Simulation summary

crystal, symmetry, method, remark, result, lab value
thorite (ThSiO4), -, GGA-PBEsol, -, elastic tensor component C44 60.66 GPa; Poisson's ratio (Voigt–Reuss–Hill average) 0.347; longitudinal acoustic velocity (polycrystalline average) 6.166 km/s; transverse sound velocity vt of the polycrystalline aggregate 2.983 km/s; ΘD (elastic) 420.8 K, -
ordered Ta0.2Nb0.8N, P-6m2, PET-OMAD-S (machine-learned potential), -, elastic tensor component C44 183.2 GPa; Poisson's ratio (Voigt–Reuss–Hill average) 0.239, -
InGaScAlO6, R3, MACE-MPA-0 (machine-learned potential), -, elastic tensor component C44 77.11 GPa; highest Γ-point phonon frequency of the simulation cell 647.5 1/cm; ΔE_mix vs. R3 InGaAl2O6 and R3 InGaSc2O6 2.708 meV/atom; Poisson's ratio (Voigt–Reuss–Hill average) 0.308; longitudinal acoustic velocity (polycrystalline average) 7.353 km/s; transverse sound velocity vt of the polycrystalline aggregate 3.875 km/s, -
WGeSi, I4mm, MACE-MPA-0 (machine-learned potential), -, elastic tensor component C44 140.4 GPa; Poisson's ratio (Voigt–Reuss–Hill average) 0.216; longitudinal acoustic velocity (polycrystalline average) 6.149 km/s; transverse sound velocity vt of the polycrystalline aggregate 3.702 km/s; ΘD (elastic) 500.8 K, -
K3BiO3, P213, GGA-PBEsol, -, elastic tensor component C44 10.54 GPa; Poisson's ratio (Voigt–Reuss–Hill average) 0.284, -
MgZn5O6, P31m, MACE-MPA-0+D3(BJ) (machine-learned potential), -, elastic tensor component C44 35.15 GPa, -
α-Al2O3, R-3c, MACE-MPA-0 (machine-learned potential), -, elastic tensor component C44 131.8 GPa; Poisson's ratio (Voigt–Reuss–Hill average) 0.243; longitudinal acoustic velocity (polycrystalline average) 10.46 km/s; transverse sound velocity vt of the polycrystalline aggregate 6.091 km/s; ΘD (elastic) 976.8 K, "C44 147 GPa (trigonal, single crystal, 298 K, adiabatic), Poisson's ratio 0.22 (ceramic, sintered), longitudinal speed of sound 10.8 km/s (ceramic, 298 K, density 3.90 g/cm3), transverse speed of sound 6.24 km/s (sapphire, single crystal, average over crystal directions), Debye temperature 1024.8 K (α-Al2O3, 300 K, from elastic constants, Hill average of single-crystal constants, ultrasonic pulse)"
In7As6Sb, I-4m2, PET-OMAD-S+D3(BJ) (machine-learned potential), -, elastic tensor component C44 32.97 GPa; Poisson's ratio (Voigt–Reuss–Hill average) 0.316; HV (empirical estimate) 3.623 GPa, -
TaNiAl2, I-4m2, PET-OMat-S (machine-learned potential), -, elastic tensor component C44 39.61 GPa, -
In3P2Sb, P3m1, PET-MAD-S 1.6 (machine-learned potential), -, elastic tensor component C44 23.39 GPa; Poisson's ratio (Voigt–Reuss–Hill average) 0.300; HV (empirical estimate) 3.865 GPa; longitudinal acoustic velocity (polycrystalline average) 4.188 km/s; transverse sound velocity vt of the polycrystalline aggregate 2.236 km/s; ΘD (elastic) 243.3 K, -
PbCdSSe, P3m1, PET-MAD-S 1.6 (machine-learned potential), -, elastic tensor component C44 21.05 GPa; Poisson's ratio (Voigt–Reuss–Hill average) 0.337; longitudinal acoustic velocity (polycrystalline average) 3.525 km/s; transverse sound velocity vt of the polycrystalline aggregate 1.747 km/s; ΘD (elastic) 199.9 K, -
CeZrO2S2, R3m, SevenNet-l3i5+D3(BJ) (machine-learned potential), -, elastic tensor component C44 4.70 GPa; Poisson's ratio (Voigt–Reuss–Hill average) 0.339, -
PbAl2SnO6, R3, SevenNet-0 (machine-learned potential), -, elastic tensor component C44 49.95 GPa; Poisson's ratio (Voigt–Reuss–Hill average) 0.297; longitudinal acoustic velocity (polycrystalline average) 5.698 km/s; transverse sound velocity vt of the polycrystalline aggregate 3.063 km/s; ΘD (elastic) 454.2 K, -
wurtzite Si0.5Ge0.5, -, PET-MAD-S 1.6 (machine-learned potential), -, elastic tensor component C44 40.19 GPa; Poisson's ratio (Voigt–Reuss–Hill average) 0.246; longitudinal acoustic velocity (polycrystalline average) 6.104 km/s; transverse sound velocity vt of the polycrystalline aggregate 3.542 km/s; ΘD (elastic) 421.4 K, -
ordered Mg0.2Zn0.8S0.6Se0.4, R3m, PET-OMat-S+D3(BJ) (machine-learned potential), -, elastic tensor component C44 21.98 GPa, -
Zr2GeSiO8, I-4, GGA-PBE, -, elastic tensor component C44 67.48 GPa; Poisson's ratio (Voigt–Reuss–Hill average) 0.319; longitudinal acoustic velocity (polycrystalline average) 7.740 km/s; transverse sound velocity vt of the polycrystalline aggregate 3.992 km/s; ΘD (elastic) 609.3 K, -
Ca3Ag3As2P, P-62m, GGA-PBEsol, doubtful, elastic tensor component C44 46.51 GPa; Poisson's ratio (Voigt–Reuss–Hill average) 0.248; longitudinal acoustic velocity (polycrystalline average) 4.778 km/s; transverse sound velocity vt of the polycrystalline aggregate 2.767 km/s; ΘD (elastic) 336.1 K, -
InGaO3, R-3, SevenNet-0+D3(BJ) (machine-learned potential), -, elastic tensor component C44 58.20 GPa; Poisson's ratio (Voigt–Reuss–Hill average) 0.340; longitudinal acoustic velocity (polycrystalline average) 6.218 km/s; transverse sound velocity vt of the polycrystalline aggregate 3.063 km/s; ΘD (elastic) 455.1 K, -
ordered Hf0.75Zr0.25N, R-3m, PET-OMat-S (machine-learned potential), -, elastic tensor component C44 165.9 GPa; Poisson's ratio (Voigt–Reuss–Hill average) 0.270; longitudinal acoustic velocity (polycrystalline average) 5.960 km/s; transverse sound velocity vt of the polycrystalline aggregate 3.344 km/s; ΘD (elastic) 487.1 K, -
MgSiO3, R32, GGA-PBE, -, elastic tensor component C44 119.0 GPa; highest Γ-point phonon frequency of the simulation cell 801.4 1/cm; Poisson's ratio (Voigt–Reuss–Hill average) 0.251; longitudinal acoustic velocity (polycrystalline average) 9.874 km/s; transverse sound velocity vt of the polycrystalline aggregate 5.694 km/s; ΘD (elastic) 907.4 K, "MgSiO3 (Pbca): Poisson's ratio 0.215 (295 K, Voigt-Reuss-Hill average of measured elastic constants); MgSiO3 (bridgmanite, Pnma): transverse speed of sound 6.69 km/s; MgSiO3 (enstatite, Pbca): Debye temperature 734 K (298 K, from elastic constants); MgSiO3 (perovskite, Pnma): longitudinal speed of sound 10.94 km/s (298 K)"
W2MoN3, P-6m2, SevenNet-l3i5 (machine-learned potential), -, elastic tensor component C44 69.75 GPa; Poisson's ratio (Voigt–Reuss–Hill average) 0.380; longitudinal acoustic velocity (polycrystalline average) 6.146 km/s; transverse sound velocity vt of the polycrystalline aggregate 2.708 km/s; ΘD (elastic) 417.0 K, -
Cd2HgS2Te, P3m1, GGA-PBEsol, -, elastic tensor component C44 12.60 GPa; Poisson's ratio (Voigt–Reuss–Hill average) 0.372; longitudinal acoustic velocity (polycrystalline average) 3.424 km/s; transverse sound velocity vt of the polycrystalline aggregate 1.545 km/s; ΘD (elastic) 171.4 K, -
ordered Sc0.6In0.2Al0.2N, R3m, MACE-MPA-0+D3(BJ) (machine-learned potential), -, elastic tensor component C44 123.1 GPa; Poisson's ratio (Voigt–Reuss–Hill average) 0.239, -
MgBi2O6, P42/mnm, GGA-PBEsol, -, elastic tensor component C44 63.17 GPa; Poisson's ratio (Voigt–Reuss–Hill average) 0.295, -